DFT results

We ran PBE+D3(BJ) on HfTiSe4 in C2/m and found that its average volume per atom is 22.4 Å^3/atom. When beta-Co is calculated with DFT-PBE, the average volume per atom is 11.0 Å^3/atom. In the lab, Co (Fm-3m) shows a volume of 11.17 Å³/atom (diffraction). When SnOS in P213 is calculated with DFT-PBEsol, the average volume per atom is 15.7 Å^3/atom. We ran r2SCAN+D3(BJ) on rhombohedral Ga1 In1 O4 Zn1 in R3m, No. 160 and found that its average volume per atom is 11.6 Å^3/atom. We ran DFT-PBEsol on rocksalt RbH and found that its average volume per atom is 26.0 Å^3/atom. Experiment gives it a volume of 27.50 Å³/atom (diffraction). When orthorhombic Mo1 W5 in Cmmm, No. 65 is calculated with PET-OMAD-S (machine-learned potential), the average volume per atom is 15.6 Å^3/atom. When cubic In3 W1 in Fm-3m, No. 225 is calculated with DFT-PBE, the average volume per atom is 21.7 Å^3/atom. We ran PET-MAD-S 1.6 (machine-learned potential) on W2MoN3 in P-62m and found that its average volume per atom is 10.1 Å^3/atom. When orthorhombic Mo1 Ta1 W1 in Fmm2, No. 42 is calculated with DFT-PBE, the average volume per atom is 16.7 Å^3/atom. When trigonal ordered Mg0.5Cd0.5S in P3m1, No. 156 is calculated with PET-OMAD-S (machine-learned potential), the average volume per atom is 23.6 Å^3/atom. When hexagonal Ag1 Cu1 Ga2 O4 in P-6m2, No. 187 is calculated with SevenNet-0+D3(BJ) (machine-learned potential), the average volume per atom is 11.7 Å^3/atom. We ran DFT (r2SCAN) on demicheleite-(I) (BiSI) in Pnma and found that its average volume per atom is 32.8 Å^3/atom. When BiSI (Pnma) is measured, the volume is 29.62 Å³/atom (diffraction). When monoclinic Al4 Ba1 Si4 Zr1 in P2/m, No. 10 is calculated with MACE-MPA-0 (machine-learned potential), the average volume per atom is 20.9 Å^3/atom. When tetragonal MoB is calculated with PET-MAD-S 1.6 (machine-learned potential), the average volume per atom is 10.3 Å^3/atom. Experiment gives it a volume of 10.23 Å³/atom (diffraction). When tetragonal ordered Mg0.5Zn0.5O in I41/amd, No. 141 is calculated with DFT-PBEsol, the average volume per atom is 9.5 Å^3/atom. We ran DFT-PBEsol on Heusler LiAg2Sn and found that its average volume per atom is 17.5 Å^3/atom. In the lab, it shows a volume of 17.90 Å³/atom (293 K, diffraction). We ran PET-OMat-S (machine-learned potential) on cubic ordered CoAl0.75Ga0.25 in Im-3m, No. 229 and found that its average volume per atom is 11.7 Å^3/atom. We ran PET-MAD-S 1.6+D3(BJ) (machine-learned potential) on rhombohedral In1 Sb1 Se3 in R3m, No. 160 and found that its average volume per atom is 25.8 Å^3/atom. We ran DFT-PBE on monoclinic ordered Hf0.5Zr0.5SnSe4 in C2/m, No. 12 and found that its average volume per atom is 27.6 Å^3/atom. When monoclinic Al2 As5 Ga4 In2 N3 in Pm, No. 6 is calculated with DFT (r2SCAN), the average volume per atom is 18.8 Å^3/atom. When LiTaO3 in R-3c is calculated with DFT-PBE, the average volume per atom is 10.9 Å^3/atom. As measured, LiTaO3 (R3c) has a volume of 10.57 Å³/atom (293 K, diffraction). When orthorhombic ordered Sc0.5In0.5N in Pmmn, No. 59 is calculated with SevenNet-0 (machine-learned potential), the average volume per atom is 12.2 Å^3/atom. When β-Ge3N4 in P63/m, No. 176 is calculated with MACE-MPA-0 (machine-learned potential), the average volume per atom is 12.7 Å^3/atom. We ran PET-OMAD-S (machine-learned potential) on orthorhombic Si4 V1 W1 in Cmmm, No. 65 and found that its average volume per atom is 13.0 Å^3/atom. We ran DFT-PBE on rhombohedral Pd1 Ru1 Si4 in R-3m, No. 166 and found that its average volume per atom is 15.8 Å^3/atom. We ran DFT (LDA) on Cd2SSe in P4/mmm and found that its average volume per atom is 20.5 Å^3/atom. We ran DFT (LDA) on 2H-MoTe2 in P63/mmc and found that its average volume per atom is 23.7 Å^3/atom. Experimentally, MoTe2 (P63/mmc) has a volume of 24.96 Å³/atom (diffraction). When 2H-WSe2 in P63/mmc is calculated with DFT (LDA), the average volume per atom is 19.7 Å^3/atom. In the lab, it shows a volume of 20.26 Å³/atom (diffraction). When orthorhombic Mo1 Nb1 in Cmmm, No. 65 is calculated with SevenNet-l3i5 (machine-learned potential), the average volume per atom is 17.0 Å^3/atom. We ran MACE-MPA-0 (machine-learned potential) on tetragonal Bi1 Ce2 O2 in I4/mmm, No. 139 and found that its average volume per atom is 21.2 Å^3/atom. As measured, it has a volume of 22.35 Å³/atom (diffraction). We ran MACE-MPA-0+D3(BJ) (machine-learned potential) on rhombohedral As4 Cd1 In3 Se1 Tl1 in R3m, No. 160 and found that its average volume per atom is 29.1 Å^3/atom. When hexagonal N1 W1 in P63mc, No. 186 is calculated with PET-MAD-S 1.6 (machine-learned potential), the average volume per atom is 11.8 Å^3/atom. In the lab, N1 W1 (P-6m2) shows a volume of 10.23 Å³/atom (diffraction).